Computed values

w-aluminum nitride, -2% uniaxial deformation along [0001] by PET-OMat-S (machine-learned potential) (remark: without LO-TO splitting) -> maximum zone-center phonon frequency (no LO-TO splitting) 723 cm⁻¹; vs lab value: AlN (F-43m): highest zone-centre phonon 646 cm⁻¹ (film, infrared spectroscopic ellipsometry)
K2PbSnCl6 [No. 123] by PBE (remark: without LO-TO splitting) -> maximum zone-center phonon frequency (no LO-TO splitting) 237 cm⁻¹
InGaSSe, isolated sheet, ε_biax = -1.5% in plane by PET-OMat-S+D3(BJ) (machine-learned potential) (remark: without LO-TO splitting) -> maximum zone-center phonon frequency (no LO-TO splitting) 309 cm⁻¹
Co3Ni2Si10 [C2/m] by MACE-MPA-0 (machine-learned potential) (remark: without LO-TO splitting) -> maximum zone-center phonon frequency (no LO-TO splitting) 360 cm⁻¹
InGa2Al3N6 [P3m1] by r2SCAN (remark: without LO-TO splitting) -> maximum zone-center phonon frequency (no LO-TO splitting) 838 cm⁻¹
silver(I) tetrafluoroborate (AgBF4) [No. 63], lattice fixed to that of NaBF4 by PBEsol (remark: without LO-TO splitting) -> maximum zone-center phonon frequency (no LO-TO splitting) 1055 cm⁻¹
KMo2O4 [Fd-3m] by MACE-MPA-0 (machine-learned potential) (remark: not the ground state; without LO-TO splitting) -> maximum zone-center phonon frequency (no LO-TO splitting) 521 cm⁻¹
Co4NiSi10 [No. 166] by SevenNet-0 (machine-learned potential) (remark: without LO-TO splitting) -> maximum zone-center phonon frequency (no LO-TO splitting) 389 cm⁻¹
ordered Ga0.25Al0.75N [No. 6], +1% biaxial strain parallel to (010) by PBEsol (remark: without LO-TO splitting) -> maximum zone-center phonon frequency (no LO-TO splitting) 714 cm⁻¹
tin dioxide (SnO2) [No. 141], lattice fixed to that of TiO2 by PBEsol (remark: without LO-TO splitting) -> maximum zone-center phonon frequency (no LO-TO splitting) 987 cm⁻¹; vs lab value: unstrained SnO2 (rutile, P42/mnm): highest zone-centre phonon 777 cm⁻¹ (single crystal, B2g mode)
Ir3Al [No. 221], lattice fixed to that of Ir3In by r2SCAN (remark: without LO-TO splitting) -> maximum zone-center phonon frequency (no LO-TO splitting) 188 cm⁻¹
molybdenum mononitride (MoN) [No. 194], -2.4% biaxial strain parallel to (0001) by PBEsol (remark: without LO-TO splitting) -> maximum zone-center phonon frequency (no LO-TO splitting) 650 cm⁻¹
rock-salt tungsten carbide by r²SCAN+D3(BJ)-ATM+SOC (remark: without LO-TO splitting) -> maximum zone-center phonon frequency (no LO-TO splitting) 389 cm⁻¹
Sc2InN3 [No. 139] by PBEsol (remark: without LO-TO splitting) -> maximum zone-center phonon frequency (no LO-TO splitting) 571 cm⁻¹
Hf6VSiC4 [P-6m2] by PET-OMat-S (machine-learned potential) (remark: without LO-TO splitting) -> maximum zone-center phonon frequency (no LO-TO splitting) 652 cm⁻¹
hexagonal cadmium sulphide, +1% biaxial strain parallel to (0001) by CHGNet 0.3.0+D3(BJ) (machine-learned potential) (remark: without LO-TO splitting) -> maximum zone-center phonon frequency (no LO-TO splitting) 259 cm⁻¹; vs lab value: CdS (F-43m): highest zone-centre phonon 246 cm⁻¹ (film, 4.1 nm, 100 K, in situ resonant Raman)
bismuth sulfobromide (BiSBr), isolated sheet, ε_biax = +1.5% in plane by PBE (remark: without LO-TO splitting) -> maximum zone-center phonon frequency (no LO-TO splitting) 231 cm⁻¹
Y2Sc3InAs6 [No. 8] by PET-OMat-S (machine-learned potential) (remark: without LO-TO splitting) -> maximum zone-center phonon frequency (no LO-TO splitting) 240 cm⁻¹
Cd3SSeTe [No. 156] by PBE (remark: without LO-TO splitting) -> maximum zone-center phonon frequency (no LO-TO splitting) 251 cm⁻¹
SiI3 [C2/m] by rev-vdW-DF2 (remark: without LO-TO splitting) -> maximum zone-center phonon frequency (no LO-TO splitting) 482 cm⁻¹
cubic STO by RPBE (remark: without LO-TO splitting) -> maximum zone-center phonon frequency (no LO-TO splitting) 494 cm⁻¹; vs lab value: highest zone-centre phonon 546 cm⁻¹ (cubic perovskite, earlier experimental reports)
CdSnSeTe [Pmm2] by PBE+D3(BJ) (remark: without LO-TO splitting) -> maximum zone-center phonon frequency (no LO-TO splitting) 131 cm⁻¹
Li2IrZn [No. 216] by PBEsol (remark: without LO-TO splitting) -> maximum zone-center phonon frequency (no LO-TO splitting) 439 cm⁻¹
Ag3SBr [R3] by r2SCAN (remark: without LO-TO splitting) -> maximum zone-center phonon frequency (no LO-TO splitting) 268 cm⁻¹
ordered InP0.25As0.75 [No. 38] by PET-OMat-S (machine-learned potential) (remark: without LO-TO splitting) -> maximum zone-center phonon frequency (no LO-TO splitting) 280 cm⁻¹
lithium tetrachloroaluminate (LiAlCl4) [No. 112] by PET-OMat-S (machine-learned potential) (remark: without LO-TO splitting) -> maximum zone-center phonon frequency (no LO-TO splitting) 496 cm⁻¹; vs lab value: LiAlCl4 (orthorhombic oP12, defect wurtz-stannite type, Pmn21): highest zone-centre phonon 523 cm⁻¹ (powder, FT-Raman)
Li7Mg [No. 187] by PBEsol (remark: without LO-TO splitting) -> maximum zone-center phonon frequency (no LO-TO splitting) 326 cm⁻¹
B3P2As [No. 119], [100] axis strained by +1%, remaining dimensions unchanged by MACE-MPA-0+D3(BJ) (machine-learned potential) (remark: without LO-TO splitting) -> maximum zone-center phonon frequency (no LO-TO splitting) 587 cm⁻¹
WSeTe, isolated sheet by PET-OMat-S (machine-learned potential) (remark: without LO-TO splitting) -> maximum zone-center phonon frequency (no LO-TO splitting) 276 cm⁻¹
Ga3PAsSb [No. 44] by revPBE+D3(BJ) (remark: without LO-TO splitting) -> maximum zone-center phonon frequency (no LO-TO splitting) 344 cm⁻¹
InGaAlP3 [No. 156] by PBEsol (remark: without LO-TO splitting) -> maximum zone-center phonon frequency (no LO-TO splitting) 430 cm⁻¹
Ga2Al3Sb2As3 [No. 160] by PET-MAD-S 1.6 (machine-learned potential) (remark: without LO-TO splitting) -> maximum zone-center phonon frequency (no LO-TO splitting) 374 cm⁻¹